DFT results

According to PBEsol, AuCd (P63/mmc) (remark: without LO-TO splitting) has a top zone-centre optical mode of 172 cm^-1. According to PBEsol, half-Heusler ScNiSb (remark: without LO-TO splitting) has a top zone-centre optical mode of 247 cm^-1. At the MACE-MPA-0 (machine-learned potential) level, NiIn2 (I4/mcm) (remark: without LO-TO splitting) shows a top zone-centre optical mode of 190 cm^-1. At the PBEsol level, zinc-blende AlAs (remark: without LO-TO splitting) shows a top zone-centre optical mode of 354 cm^-1. Measurements on AlAs (F-43m) find a highest zone-centre phonon of 363 cm⁻¹ (zinc blende, Raman).